First-principles data

## BaSrSbI (R3m)
r²SCAN results
magnetization M: 0.00 μ_B/atom

## KBe2F5 (P31m)
r²SCAN results
magnetization M: 0.00 μ_B/atom

## LiGaSn (P6₃mc)
a learned potential, which relaxed it where DFT didn't results
relaxed volume (MLIP only): 20.90 Å³ per atom
formation energy from geometry optimization with a machine learning interatomic potential alone: -0.258 eV per atom
energy above the hull after geometry optimization with a machine-learning force field alone: 38 meV atom⁻¹

## double perovskite Sr₂NiMoO₆ (I4/m)
PBEsol+DMFT at 600 K results
share of the density of states projected onto magnetic ions at the poorer edge of that gap: 1 %

## BaSm₂CoO₅ (Immm)
HSE06 results
remark: 4f moments left out
largest local moment: 2.48 μ_B
spontaneous magnetization: 0.00 T

## Na₄Ba₅Pd₅ (Pm)
PBEsol results
ΔEf: -0.30 eV per atom

## Bi₂TiO₅ (I4mm)
rev-vdW-DF2 results
magnetization M: 0.00 μ_B/atom

## Ba₂Lu₂Hf₂O₉ (P3)
HSE06 results
calculated Eg: 5.14 eV

## Rb2LiAlF6 (Fm-3m)
the Bethe-Salpeter equation (on r²SCAN's bands) results
Eb^BSE (lowest singlet exciton): 1.583 eV
energy separation from S1 to the first bright excitonic state: 296 meV
energy spacing from the lowest singlet exciton (S1) to the first nondark one: 296 meV
total oscillator strength of the first bright excitonic transition: 16.90 per nm³
first bright exciton's oscillator strength in its most strongly absorbed polarisation: 16.9 per nm³
ΔEST: 272.2 meV

## CaPdF₆ (R-3)
HSE06 results
calculated min. direct gap: 4.52 eV

## Sm2Ni3Zn (R-3m)
PBE results
bulk modulus: 97 GPa

## HfIr₂ (P6₃/mmc)
r²SCAN results
magnetization M: 0.00 μ_B/atom

## CuMn₅Ge₂O₁₂ (P1)
r²SCAN results
volume: 10.1 Å³ per atom

## LiRuGe (P4/nmm)
r²SCAN results
volume: 16.5 Å³ per atom

## LaCoSi (P4/nmm)
r²SCAN+rVV10 results
volume: 19.7 Å³ per atom

## monoclinic ZrO2 (P21/c)
r²SCANh results
magnetization M: 0.00 μ_B/atom

## KFeO2 (P212121)
r²SCAN+U+rVV10 results
largest local moment: 3.67 μ_B
spontaneous magnetization: 0.00 T
energy advantage of parallel spin alignment over the best alternative arrangement: -307.6 meV per magnetic atom
measured: KFeO2 (Pbca): ordered moment = 3.91 μB (for Fe, neutron powder diffraction)

## KCl₃ (Pnma)
r²SCAN+rVV10 results
ΔEf: -1.28 eV per atom

## B₉P₁₁ (Pm)
r²SCAN+rVV10 results
theoretical density: 2.76 g cm⁻³
ΔE vs. competing phases: 112 meV atom⁻¹
E_coh: 5.12 eV per atom

## BaCO₃ (P4₁2₁2)
r²SCAN results
volume: 15.0 Å³ per atom
measured: BaCO3 (Pnma): volume = 15.19 Å³/atom (diffraction)

## TiMnP (P-62m), non-spin-polarized
r²SCAN results
theoretical density: 6.03 g cm⁻³
E_coh: 4.70 eV per atom
DOS at EF: 0.72 per eV per atom

## MnHf2Cl6 (P-3m1)
r²SCAN+U results
magnetization M: 0.00 μ_B/atom

## SmGaSb₂ (C222₁)
r²SCAN results
remark: 4f moments left out
magnetization M: 0.00 μ_B/atom

## Na₂ZnCo₂O₅ (Cm)
r²SCAN results
ΔEf: -1.47 eV per atom